Calculated properties

Task: estimate the DFT-PBEsol result for Sc2GaAlO6 [Cm, #8].
Answer: unit-cell parameter a 10.99 Å, cell length b 3.030 Å, unit-cell parameter c 6.624 Å, ρ_calc 4.406 g/cm³, average distance from each atom to its closest neighbor 1.933 Å and lattice angle β of the conventional cell 105.2 degrees

Task: estimate the DFT-PBE result for TiVWGe6 [P2, #3] ([010] axis strained uniaxially by +2.4%).
Answer: unit-cell parameter a 4.861 Å, cell length b 6.861 Å, unit-cell parameter c 4.871 Å, ρ_calc 8.468 g/cm³, average distance from each atom to its closest neighbor 2.672 Å and minimum first-shell distance around Ti 2.698 Å

Task: estimate the DFT-PBEsol result for BaFe2P2 [I4/mmm, #139].
Answer: unit-cell parameter a 3.774 Å, unit-cell parameter c 12.07 Å, ρ_calc 6.006 g/cm³ and average distance from each atom to its closest neighbor 2.402 Å
In experiments on BaFe2P2 (I4/mmm), a = 3.84, c = 12.442 Å (diffraction).

Task: estimate the DFT-PBE result for Pb2HfTiO6 [P4/mmm, #123] (external pressure of 8 GPa).
Answer: unit-cell parameter a 4.034 Å, unit-cell parameter c 7.973 Å, ρ_calc 9.430 g/cm³, average distance from each atom to its closest neighbor 2.134 Å, minimum first-shell distance around O 1.905 Å and longest O–neighbour distance in the first coordination sphere 2.082 Å

Q: What does DFT-PBE give for In2GaAsSb2 [P3m1, #156] (external pressure of 1.5 GPa)?
A: The unit-cell parameter a is 4.443 Å, the unit-cell parameter c is 10.89 Å, the ρ_calc is 5.508 g/cm³, the average distance from each atom to its closest neighbor is 2.667 Å, the minimum first-shell distance around Ga is 2.658 Å and the longest Ga–neighbour distance in the first coordination sphere is 2.700 Å.

Q: What does DFT-PBEsol give for Pb2SnHgTe4 [P4/mmm, #123]?
A: The unit-cell parameter a is 4.439 Å, the unit-cell parameter c is 12.71 Å, the ρ_calc is 8.251 g/cm³, the average distance from each atom to its closest neighbor is 3.139 Å, the minimum first-shell distance around Hg is 3.139 Å and the longest Hg–neighbour distance in the first coordination sphere is 3.210 Å.

Q: What does DFT-PBE give for VMoC2 [R-3m, #166] (external pressure of 9 GPa)?
A: The unit-cell parameter a is 2.992 Å, the unit-cell parameter c is 14.68 Å, the ρ_calc is 7.484 g/cm³, the average distance from each atom to its closest neighbor is 2.100 Å and the ⟨d⟩ from the V site to its 6 NNs is 2.082 Å.

Q: What does DFT-PBEsol give for CoCuIn2 [P-6m2, #187] (external pressure of 12 GPa)?
A: The unit-cell parameter a is 2.919 Å, the unit-cell parameter c is 8.036 Å, the ρ_calc is 9.859 g/cm³, the average distance from each atom to its closest neighbor is 2.598 Å, the minimum first-shell distance around Cu is 2.673 Å and the longest Cu–neighbour distance in the first coordination sphere is 2.919 Å.

Q: What does DFT-r2SCAN give for Ag2Cu3Al3 [C2/m, #12] (external pressure of 6 GPa)?
A: The unit-cell parameter a is 9.243 Å, the cell length b is 4.433 Å, the unit-cell parameter c is 5.620 Å, the ρ_calc is 7.423 g/cm³, the average distance from each atom to its closest neighbor is 2.515 Å and the minimum first-shell distance around Cu is 2.471 Å.

Q: What does DFT-PBEsol give for Mo3Re7 [P3m1, #156] (external pressure of 2.5 GPa)?
A: The unit-cell parameter a is 2.746 Å, the unit-cell parameter c is 22.61 Å, the ρ_calc is 17.90 g/cm³, the average distance from each atom to its closest neighbor is 2.712 Å, the minimum first-shell distance around Mo is 2.746 Å and the longest Mo–neighbour distance in the first coordination sphere is 2.884 Å.

Q: What does DFT (LDA) give for In5GaP6 [Pm, #6] ([010] axis strained uniaxially by -4.5%)?
A: The unit-cell parameter a is 7.170 Å, the cell length b is 3.888 Å, the unit-cell parameter c is 10.07 Å, the ρ_calc is 4.910 g/cm³, the average distance from each atom to its closest neighbor is 2.446 Å and the minimum first-shell distance around P is 2.348 Å.

Q: What does DFT-PBE give for PtSi2C2Sn [Imm2, #44]?
A: The unit-cell parameter a is 3.075 Å, the cell length b is 3.221 Å, the unit-cell parameter c is 17.40 Å, the ρ_calc is 7.592 g/cm³, the average distance from each atom to its closest neighbor is 2.009 Å and the minimum first-shell distance around Pt is 2.387 Å.

Q: What does DFT-PBEsol give for KLaHf2O6 [P4/mmm] (at 3 GPa)?
A: The unit-cell parameter a is 4.040 Å, the unit-cell parameter c is 8.184 Å, the ρ_calc is 7.843 g/cm³, the average distance from each atom to its closest neighbor is 2.185 Å, the minimum first-shell distance around Hf is 2.024 Å and the longest Hf–neighbour distance in the first coordination sphere is 2.068 Å.

Q: What does DFT-PBEsol give for Co2Ni3Si10 [Immm, #71]?
A: The unit-cell parameter a is 3.777 Å, the cell length b is 5.336 Å, the unit-cell parameter c is 18.89 Å, the ρ_calc is 5.014 g/cm³, the average distance from each atom to its closest neighbor is 2.288 Å and the minimum first-shell distance around Ni is 2.300 Å.

Task: estimate the PBE+U result for Eu2Fe2CoGe5 [Ibam].
Answer: unit-cell parameter a 9.842 Å, cell length b 12.35 Å and unit-cell parameter c 5.800 Å

Q: What does DFT-PBE give for GeSi5 [Cmc21, #36]?
A: The unit-cell parameter a is 3.883 Å, the cell length b is 10.83 Å, the unit-cell parameter c is 12.82 Å, the ρ_calc is 2.626 g/cm³ and the average distance from each atom to its closest neighbor is 2.368 Å.